Simulation summary

compound  symmetry  system  method  remark  result  expt.
Ag3Be2F7  I4/mmm  at 16 GPa  DFT (PBEsol)  -  calculated min. direct gap 1.171 eV  -
K2AuCuTe2  C2/m  -  DFT (PBEsol)  -  formation energy -0.55 eV/atom  -
rock-salt cadmium(II) telluride  Fm-3m  -  LAK  -  DOS near EF (about ±0.2 eV) 0.431 states/eV per atom; mean Fermi velocity ⟨vF⟩ 4.475 10⁵ m/s  -
CaSn3  Pm-3m  -  r2SCAN meta-GGA  -  formation energy -0.34 eV/atom  formation enthalpy = -180 kJ/mol (give or take 0.044, at 298 K)
Ba4SnH10  I4/m  -  HSE06 hybrid DFT  -  CBM effective mass 0.77 m_e  -
Pt2Zn4GaSi  P-6  -  DFT (PBEsol)  -  formation energy -0.41 eV/atom  -
ZrPt4S4Se6  P3m1  -  HSE06+D3(BJ)  doubtful: the gap is so narrow that the bands may be crossed or inverted  calculated min. direct gap 0.954 eV  -
Cu4Ag3In3Sn2  R3m  -  optPBE-vdW  -  DOS near EF (about ±0.4 eV) 0.339 states/eV per atom  -
BiCr7O12  C2/m  -  PBE+U  -  lattice parameter along the a axis 10.48 angstrom; unit cell dimension b 7.510 angstrom; c-axis lattice parameter 7.481 angstrom; angle β between the conventional lattice vectors a and c 133.9 °  -
Pb2TiO3F2  P4/nmm  -  r2SCAN meta-GGA  -  calculated electronic band gap 2.81 eV  -
Cr3NbHf2N6  P3m1  -  DFT (PBEsol)  -  lattice parameter along the a axis 3.075 angstrom; c-axis lattice parameter 14.37 angstrom; crystal density 9.736 g cm⁻³; mean NN distance 2.116 angstrom; shortest center-to-vertex distance in the Nb coordination polyhedron 2.198 angstrom; first-shell Nb bond distance (max.) 2.207 angstrom  -
SrZn2O3  Immm  -  DFT (PBEsol)  -  isotropic aggregate VS 3.079 km s⁻¹; Debye temperature from elastic wave velocities 445.4 K  -
Pt4Cu2InGa  I4/mmm  -  DFT (PBEsol)  doubtful: two programs disagree under PBEsol  n at 193 nm 1.746  -
HfS  P63/mmc  -  DFT-LDA  -  mean atomic volume 16.2 Å3/atom  -
LaYLiAl  P4mm  -  SCAN  doubtful: it includes the strain energy of another functional's geometry  formation energy -0.21 eV/atom  -
Nb4CuTe8  F-43m  -  DFT (PBEsol)  -  wavenumber of the lowest-lying optical phonon at the Brillouin zone centre (negative if imaginary) 63.66 cm-1  -
C6H6IP  P2_1/m  -  HSE06+BSE  -  binding energy of the lowest zero-momentum exciton 1.315 eV; excitation energy of the lowest-lying bright excitonic state 2.528 eV  -
Ag2MnCl4  I-4  -  r2SCAN meta-GGA  -  CBM effective mass 0.39 m_e  -
BaFeGeO6  P312  -  TASK  -  magnetic moment 0.22 Bohr magnetons per atom  -
Rh7Tl  Fm-3m  -  PET-OMat-S (machine-learned potential)  -  K0 217 GPa  -
MgCd4Zn3Te8  P3m1  -  PET-MAD-S 1.6 (machine-learned potential)  -  K0 40 GPa  -
WCo2  C2/m  -  DFT (PBEsol)  -  DOS near EF (about ±0.2 eV) 1.100 states/eV per atom; GH 134.3 GPa; Young's modulus (Voigt–Reuss–Hill average) 351.4 GPa; Voigt-Reuss-Hill Poisson ratio ν_VRH 0.308; longitudinal sound velocity vl (polycrystalline) 5.843 km s⁻¹; isotropic aggregate VS 3.078 km s⁻¹  -
Zr2MnCd  P4/mmm  at a pressure of 7.5 GPa  HSE06 hybrid DFT  -  calculated electronic band gap 0.00 eV  -
CdHgZn2S4  Fmm2  -  HSE06 hybrid DFT  -  crystal density 5.229 g cm⁻³; mean NN distance 2.412 angstrom  -
EuMgBi2  I4/mmm  -  HSE06 hybrid DFT  -  magnetic moment 1.75 Bohr magnetons per atom  -
ordered SnS0.2Te0.8  Imm2  at a pressure of 2 GPa  DFT (PBEsol)  -  lattice parameter along the a axis 4.315 angstrom; unit cell dimension b 30.48 angstrom; c-axis lattice parameter 4.377 angstrom; crystal density 6.553 g cm⁻³; mean NN distance 2.950 angstrom; shortest center-to-vertex distance in the S coordination polyhedron 2.788 angstrom  -
L12 Ni3Fe  Pm-3m  (111) biaxial strain, ε∥ = +4.5%, ε⊥ = 0  PBEsol+DMFT  -  largest persistent d-electron local moment in the paramagnet 2.688 μB; largest unscreened (instantaneous) d-shell local moment 2.860 μB  -
AgSnGaF6  P3  biaxial ε∥ = -1.5%, (0001) plane  HSE06 hybrid DFT  -  calculated min. direct gap 5.335 eV  -
Sr2CdGeN  P2_1/m  -  DFT (PBEsol)  without LO-TO splitting  highest Γ-point phonon frequency 474 cm-1  -
CoAgAl5  R3m  -  r2SCAN meta-GGA  -  mean atomic volume 15.0 Å3/atom  -
InNiGaF6  P312  -  HSE06 hybrid DFT  -  magnetic moment 0.22 Bohr magnetons per atom  -
CsUZrTe5  Pmma  +0.75% shear strain between [001] and [010]  PBEsol+SOC  -  DOS near EF (about ±0.4 eV) 0.832 states/eV per atom; largest atomic spin magnetic moment 1.439 μB; maximum magnitude of the site-projected orbital moment 2.140 μB  -